| Crystal | Space group | Theory | Result | observed |
|---|---|---|---|---|
| triclinic C₁₀H₂₄Br₆Ga₂P₂ | No. 2 | r2SCAN+rVV10 | volume 12.8 Å³/atom | volume 13.21 Å³/atom (120 K, diffraction) |
| tetragonal Zn₃AuPd₄La₂ | No. 115 | r2SCAN | volume 19.6 Å³/atom | - |
| monoclinic Pr₂(HPO₃)₃·H₂O | No. 14 | r2SCAN | enthalpy of formation -2.25 eV/atom | - |
| triclinic C₂₂H₂₈Ag₂N₄O₁₀S₂ | No. 2 | r2SCAN+rVV10 | Pugh's ductility index (B/G) 3.02; longitudinal wave speed cL 4.08 km/s; transverse wave speed cT 1.95 km/s; Debye-averaged speed of sound 2.20 km/s; θD 307 K; minimum lattice thermal conductivity 0.98 W/m·K | - |
| orthorhombic Zn₃Cu₂La₃ | No. 63 | r2SCAN | imaginary part of the interband dielectric function at 3 eV 7.9; imaginary part of the interband dielectric function at 5 eV 5.2 | - |
| tetragonal GaMoTa₂ | No. 123 | r2SCAN | D(EF) with spin-orbit interaction 0.63 per eV per atom | - |
| orthorhombic Ga₄RuCo₃ | No. 47 | r2SCAN | electronic DOS at the Fermi energy 0.25 per eV per atom | - |
| tetragonal IrLa₅S₄ | No. 87 | r2SCAN+rVV10 | closest La–Ir contact distance 2.86 Å; closest La–S contact distance 2.93 Å | - |
| monoclinic Sr₆Ge₂N | No. 14 | r2SCAN | Ge 4s orbital occupancy per atom 1.7; DOS-weighted average of E − EF over occupied Ge 4s states -7.16 eV; Ge 4p orbital occupancy per atom 4.3; DOS-weighted average of E − EF over occupied Ge 4p states -0.82 eV; N 2p orbital occupancy per atom 4.9; DOS-weighted average of E − EF over occupied N 2p states -1.83 eV | - |
| monoclinic Al₄Ga₂La₃ | No. 12 | r2SCAN | modulus of elasticity in shear 52.2 GPa; elastic modulus (E) 124 GPa; Poisson's ratio 0.19; density 4.89 g/cm³; hydrostatic bulk modulus 65.1 GPa; elastic anisotropy index Aᵁ 0.22 | - |
| orthorhombic Ga₂Pt₂Ca₃ | No. 57 | r2SCAN | average Ca Bader charge 1.37 e; average Pt Bader charge -1.65 e; average Ga Bader charge -0.40 e | - |
| orthorhombic HfPdBaSe₃ | No. 63 | r2SCAN | enthalpy of formation -1.52 eV/atom | - |
| monoclinic NpHI₂ | No. 8 | r2SCAN+rVV10 | E above hull 0.0 meV/atom; atomization energy per atom 3.76 eV/atom; density 7.26 g/cm³; formation energy with SOC -1.159 eV/atom | - |
| tetragonal Mg₂BaH₆ | No. 123 | r2SCAN shifted to the HSE06 gap | long-wavelength index of refraction 1.85; ε∞ 3.44; refractive index at 589 nm 1.91; birefringence in the long-wavelength limit 0.036; birefringence Δn at 589 nm 0.043; νd 22 | - |
| Ba2Ca2BiAsO | I4mm | r2SCAN shifted to the HSE06 gap + spin-orbit coupling | long-wavelength index of refraction 2.99; ε∞ 8.95; refractive index at 589 nm 3.29; birefringence in the long-wavelength limit 0.374; birefringence Δn at 589 nm 0.049; energy at which direct absorption first reaches 1 per micrometre 0.49 eV | - |
| triclinic PdAgF₆ | No. 2 | r2SCAN shifted to the HSE06 gap | refractive index for 589 nm light polarised at an angle of 46° to the a-axis 2.18; refractive index for 589 nm light polarised at an angle of 19° to the b-axis 2.22; n (λ = 589 nm, E nearly ⊥ ab) 2.33 | - |